Compound	Symmetry	Case	Functional	Remark	Calculated band gap [eV]	expt.
TiSnS<sub>3</sub>Se	-	nanosheet, +2% biaxial strain in its plane	PBE	-	0.00	-
Pb2TiHfO6	Pmm2	-2% biaxial strain in the (001) plane	optB88-vdW	-	2.49	-
GaAl<sub>3</sub>N<sub>4</sub>	P3m1	-1.5% biaxial strain in the (0001) plane, other dimensions held	PBE	-	3.23	Al0.75Ga0.25N (alloy, wurtzite, P63mc): band gap 5.25 eV (film, 300 K, deep-UV photoluminescence)
WMo<sub>3</sub>S<sub>7</sub>Se	P3m1	-4.5% uniaxial strain along [1-100]	rev-vdW-DF2	-	0.65	-
NaCl-type SnSe	-	on the lattice of PbSe	optB88-vdW	-	0.00	unstrained SnSe (Pnma): band gap 0.9 eV (indirect)
AuAg<sub>3</sub>In<sub>3</sub>Ga	Amm2	-2% biaxial strain in the (010) plane	PBEsol	-	0.00	-
Cd<sub>2</sub>Sn<sub>2</sub>S<sub>3</sub>Te	Pmmm	-	revPBE+SOC	-	0.00	-
La<sub>2</sub>O<sub>3</sub>	P6/mmm	+1% biaxial strain in the (0001) plane	HSE06@PBE	-	2.96	unstrained La2O3 (P-3m1): band gap 6.0 eV (indirect, approximate)
GaAl<sub>4</sub>	I4/mmm	-	vdW-DF-cx	-	0.00	-
SrPbZrTiO6	Pmm2	+1.5% uniaxial strain along [001]	PW91	-	2.27	-
SrZrNi<sub>4</sub>P<sub>4</sub>	C2/m	-0.5% biaxial strain in the (100) plane	optB88-vdW	-	0.00	-
Cd<sub>4</sub>Zn<sub>2</sub>SSe<sub>5</sub>	P3m1	-0.5% biaxial strain in the (0001) plane	r2SCAN	-	1.14	-
MgSiO<sub>3</sub>	R3c	-	HSEsol	-	6.94	MgSiO3 (enstatite, Pbca): band gap 8.8 eV (300 K, normal-incidence specular reflectance)
cubic double perovskite Ba<sub>2</sub>YNbO<sub>6</sub>	-	-1% biaxial strain in the (111) plane	PBEsol	-	3.01	unstrained Ba2YNbO6 (Fm-3m): band gap 3.8 eV (powder, diffuse reflectance)
FeTe	-	nanosheet	WC	-	0.00	-
pyrochlore Lu<sub>2</sub>Ge<sub>2</sub>O<sub>7</sub>	-	-	r2SCAN+rVV10	-	4.17	-
Cu2ZnSnSe4	I-42m	-	PBE+rVV10L	-	0.00	Cu2ZnSnSe4 (kesterite, I-4): band gap 1.0 eV (approximate value)
Hf<sub>2</sub>TiSnS<sub>8</sub>	-	nanosheet	r2SCAN	-	0.84	-
SnS	Pnma	+1% uniaxial strain along [001]	GLLB-SC	doubtful: the k-points may have missed a band edge, or a crossing of bands	1.21	unstrained SnS (orthorhombic (GeS-type, Pnma)): band gap 1.16 eV (single crystal, 20 K, x-polarised optical absorption)
In<sub>3</sub>GaSe<sub>3</sub>S	-	nanosheet, +1.2% biaxial strain in its plane	HSE06@PBE	-	2.39	-
Bi<sub>3</sub>SbTe<sub>6</sub>	-	nanosheet, +2% uniaxial strain along a shortest lattice vector	HSE06@PBE	-	1.15	-
chalcopyrite CuGaSe2	I-42d	-0.5% uniaxial strain along [110]	HSEsol	-	1.28	unstrained CuGaSe2 (I-42d): band gap 1.68 eV (bulk)
IrPt	R-3m	-	PBE	-	0.00	-
TiMoN<sub>2</sub>O<sub>2</sub>	C2/m	+1% biaxial strain in the (010) plane	PBEsol	-	1.52	-
InGaS<sub>2</sub>	P-6m2	+2.25% biaxial strain in the (0001) plane	HSE06@PBE	-	1.35	-
MgO	-	sheet	PBE+D3	-	3.07	-
In<sub>6</sub>AlAs<sub>7</sub>	I-4m2	on the lattice of In6AlP7	LDA	doubtful	0.46	-
Cd<sub>2</sub>HgZnSe<sub>4</sub>	Cm	+2% biaxial strain in the (001) plane	PBE0@PBE	-	1.25	-
Ga4Se3S	R3m	-	GW (G₀W₀@PBE)	-	1.80	-
hcp La	P6<sub>3</sub>/mmc	started as hcp	PBEsol	-	0.00	La (Fm-3m): band gap 0 eV (a metal, no gap)
La<sub>2</sub>NiZnO<sub>6</sub>	R-3	-	PBEsol	-	0.98	-
Ti<sub>3</sub>WSi<sub>8</sub>	Amm2	on the lattice of Ti3WAl8	LDA	-	0.00	-